DFT results

Al2In2Ca in #44 was studied in DFT (LDA), where its density of states within about 0.2 eV of the Fermi level equals 0.279 states/eV per atom.

Fe2Co2Pd3 in I4mm was studied in PET-OMat-S (machine-learned potential) (remark: without LO-TO splitting), where its top optical phonon equals 248 cm-1.

Experimentally, Ga0.25Al0.75As (alloy, F-43m) has a band gap of 2.0 eV (300 K, indirect, Schottky barrier photoresponse). Within HSE06@PBE, Al3GaAs4 in #115 is found to have a theoretical band gap of 1.99 eV.

Al2In5Sb7 in #160 was studied in MACE-MPA-0 (machine-learned potential) (remark: without LO-TO splitting), where its top optical phonon equals 285 cm-1.

As measured, Ge7Sn (alloy, Fd-3m) has a band gap of 0.44 eV (film, 295 K, micro-photoluminescence peak of the direct band-edge emission). Ge7Sn in #156 (+3% biaxial strain in the (0001) plane, other dimensions held) was studied in GFN1-xTB (tight binding), where its theoretical band gap equals 0.00 eV.

When unstrained TiO2 (anatase, I41/amd) is measured, the hole mass is 0.8 m_e. Within GFN1-xTB (tight binding), anatase TiO2 in I41/amd (-1% biaxial strain in the (110) plane) (remark: doubtful) is found to have a hole mass (harmonic mean over directions) of 1.185 m_e.

Within DFT-PBEsol, VMg4N4 in #215 (remark: without LO-TO splitting) is found to have a top optical phonon of 607 cm-1.

Within PET-OMAD-S (machine-learned potential), YNaSi2O6 in #123 (at 4 GPa) is found to have a volume of 8.9 Å³/atom.

A freestanding sheet of HfWTe4 (on the lattice of WMoTe4) was studied in DFT-PBE, where its theoretical band gap equals 0.00 eV.

WTaZrSi6 in #3 (+0.75% uniaxial strain along [010]) was studied in PET-MAD-S 1.6 (machine-learned potential), where its energy relative to the unstrained cell equals 0.831 meV/atom and its uniaxial stress, positive in tension equals 2.472 GPa.

Within MACE-MPA-0+D3(BJ) (machine-learned potential), Ge2ZrSnO6 in #160 is found to have a bulk modulus of 108 GPa.

Within DFT (LDA), Mg5STe4 in R3m is found to have a hole mass (harmonic mean over directions) of 0.419 m_e.

Within LDA+SOC, SnMo in #198 is found to have a theoretical band gap of 0.00 eV.

Within DFT-PBEsol, MgSiAs2O8 in Amm2 (-1% uniaxial strain along [010]) (remark: doubtful) is found to have a hole mass (harmonic mean over directions) of 3.061 m_e.

NbWSe4 in #187 was studied in PBE+D3(BJ), where its volume equals 20.5 Å³/atom.

antifluorite Na2Se was studied in DFT-PBE (remark: without LO-TO splitting), where its top optical phonon equals 179 cm-1.